Computed values

We ran HSE06 on a (001) slab of orthorhombic Pt3Si (film thickness 13.8 Å) and found that its calculated band-gap energy is 0.0 eV.

When intermetallic Pd5Ag [Cmmm] is calculated with HSE06, the calculated band-gap energy is 0.0 eV.

We ran r2SCAN on MgZrN2 (magnesium zirconium nitride) [Pnma] and found that its calculated band-gap energy is 1.8 eV.

When intermetallic MnFe3PtNi3 [P4mm] is calculated with HSE06, the calculated band-gap energy is 0.0 eV.

We ran HSE03 on a (010) slab of intermetallic CaMg5Sn6 (~14 Å thick ({110} of the parent tetragonal lattice), outermost Mg replaced by Li) and found that its calculated band-gap energy is 0.0 eV.

When the (101) surface of Zr3RuFe2 [P4/mmm] (6.0 Å film) is calculated with HISS, the calculated band-gap energy is 0.0 eV.

When a (101) slab of intermetallic YHf4Co5 [P4/mmm] (film thickness 9.2 Å) is calculated with HSE06, the calculated band-gap energy is 0.0 eV.

When a (11-20) slab of Zr4InSiC2 [P-6m2] (film thickness 5.0 Å) is calculated with r2SCAN, the calculated band-gap energy is 0.0 eV.

When a (001) slab of intermetallic TaPt4 [I4/m] (film thickness 11.7 Å) is calculated with HSE06, the calculated band-gap energy is 0.0 eV.

We ran HISS on a (100) slab of NiSeO3 [Pnma] (film thickness 5.8 Å) (remark: not the ground state) and found that its calculated band-gap energy is 4.5 eV.

When a (001) slab of TaCo2B4 (tantalum cobalt boride) [Immm] (film thickness 12.4 Å) is calculated with HISS, the calculated band-gap energy is 0.0 eV.

We ran HISS on intermetallic Rh4Al [I4/m] and found that its calculated band-gap energy is 0.0 eV.

When a (010) slab of CsTlTeSe2 [C2/m] (film thickness 10.7 Å) is calculated with PBEsol, the calculated band-gap energy is 0.7 eV.

When LaIr2GaGe (lanthanum iridium gallium germanide) [P4/nmm] is calculated with HISS, the calculated band-gap energy is 0.0 eV.

When a nanosheet of VSn2Se6 (vanadium tin selenide) [P-31m] (2-layer slab) is calculated with PBEsol, the calculated band-gap energy is 0.0 eV.

When intermetallic Ti8In [I4/mmm] is calculated with r²SCAN+rVV10, the calculated band-gap energy is 0.0 eV.

When intermetallic NbCr2 [I41/amd] is calculated with r2SCAN, the calculated band-gap energy is 0.0 eV.

We ran r²SCAN+SOC on a (110) slab of intermetallic AuInSn [F-43m] (film thickness 7.0 Å) and found that its calculated band-gap energy is 0.0 eV.

When a (001) slab of Ti2NbGe6 (titanium niobium germanide) [C222] (film thickness 13.5 Å) is calculated with HSE06, the calculated band-gap energy is 0.0 eV.

When intermetallic MnRhNiGa [F-43m] is calculated with HSE03, the calculated band-gap energy is 0.0 eV.

When the (100) surface of TiTaMo4 [Cmmm] (6.7 Å film) is calculated with HSE06, the calculated band-gap energy is 0.0 eV.

Experimentally, bulk BaSF (C2/m) has a band gap of 2.7 eV (optical reflectance). When a (100) slab of BaSF [C2/m] (film thickness 5.9 Å) is calculated with HSE12s, the calculated band-gap energy is 2.9 eV.

We ran HSE06 on a (100) slab of CaNiRuGe2 (calcium nickel ruthenium germanide) [I-4m2] (film thickness 8.0 Å) and found that its calculated band-gap energy is 0.0 eV.

We ran HSEsol on the (001) surface of LuAlO3 [Pnma] (10.2 Å film) and found that its calculated band-gap energy is 4.9 eV.